Tb$_2$Rh$_4$Ga$_3$ (Cmce, no. 64)
functional: DFT (r2SCAN)
volume: 17.0 Å^3/atom

Sc$_3$Mg$_2$Tc (Cmmm, no. 65)
functional: DFT (r2SCAN)
volume: 21.2 Å^3/atom

Pd$_5$AlSb (P4/mmm, no. 123)
functional: DFT (r2SCAN)
volume: 16.4 Å^3/atom

Bi2GeTe4 (R-3m)
functional: optB86b-vdW
volume: 32.4 Å^3/atom
experiment: volume = 29.61 Å³/atom (diffraction)

Ga$_2$Te$_2$Se (Cc, no. 9)
functional: r2SCAN+rVV10
volume: 29.5 Å^3/atom

Sc$_2$SiSe (Cmcm, no. 63)
functional: r2SCAN+rVV10
volume: 19.0 Å^3/atom

BaCuO$_2$ (Cmcm, no. 63)
functional: DFT (r2SCAN)
volume: 16.5 Å^3/atom

PrSn$_2$ (Cmmm, no. 65)
functional: DFT (r2SCAN)
volume: 29.4 Å^3/atom

Mg$_2$CdZnSe$_4$ (I-42m, no. 121)
functional: r2SCANh
volume: 25.9 Å^3/atom

La3HgO2 (Immm)
functional: DFT (r2SCAN)
volume: 23.4 Å^3/atom

Zr$_3$S (Cmcm, no. 63)
functional: DFT (PBEsol)
volume: 18.8 Å^3/atom

GeSeS (I2$_1$2$_1$2$_1$, no. 24)
functional: r2SCAN+rVV10
volume: 25.2 Å^3/atom

Ba$_2$Ga (C2/m, no. 12)
functional: optB86b-vdW
volume: 43.8 Å^3/atom

In$_6$TeO$_{12}$ (R-3, no. 148)
functional: DFT (r2SCAN)
volume: 12.3 Å^3/atom

CuHgMn2O6 (C2/m)
functional: r2SCANh
volume: 14.3 Å^3/atom

Pb2ZrTiO6 (P4mm)
functional: r2SCANh
volume: 13.7 Å^3/atom

Ta$_4$GeB (P4/mcc, no. 124)
functional: DFT (r2SCAN)
volume: 15.1 Å^3/atom

Tb$_2$Mg (I4/mmm, no. 139)
functional: DFT (r2SCAN)
volume: 29.3 Å^3/atom

Mn4Co3 (I4/mmm)
functional: DFT (r2SCAN)
volume: 11.9 Å^3/atom

SrGaAsO (P6$_3$mc, no. 186)
functional: hybrid DFT (HSE06)
volume: 20.8 Å^3/atom

SrPtCd4 (P-6m2)
functional: DFT (r2SCAN)
volume: 23.3 Å^3/atom

BaY$_2$PtO$_5$ (P4/mbm, no. 127)
functional: DFT (r2SCAN)
volume: 14.0 Å^3/atom

orthorhombic MnNiGe
functional: DFT (r2SCAN)
volume: 13.2 Å^3/atom

LiSrTa$_2$O$_6$F (Imma, no. 74)
functional: DFT (r2SCAN)
volume: 13.0 Å^3/atom

CdCN$_2$ (R-3m, no. 166)
functional: optB86b-vdW
volume: 13.2 Å^3/atom
experiment: volume = 13.10 Å³/atom (diffraction)

Tm$_4$Os$_7$Ge$_6$ (Im-3m, no. 229)
functional: DFT (r2SCAN)
volume: 16.6 Å^3/atom

TiMo (Pm-3m)
functional: r2SCAN+rVV10
volume: 15.6 Å^3/atom

La$_2$Sn$_2$O$_7$ pyrochlore
functional: DFT (r2SCAN)
volume: 14.0 Å^3/atom

α-NaFeO2-type SrHfN$_2$
functional: DFT (r2SCAN)
volume: 14.3 Å^3/atom

LaCrPO$_6$ (Cc, no. 9)
functional: r2SCAN+U
volume: 11.6 Å^3/atom

thortveitite (Sc$_2$Si$_2$O$_7$)
functional: DFT (r2SCAN)
volume: 11.5 Å^3/atom
experiment: volume = 11.47 Å³/atom (diffraction)

Y$_3$WO$_7$ (Cmcm, no. 63)
functional: r2SCAN+U+rVV10
volume: 13.0 Å^3/atom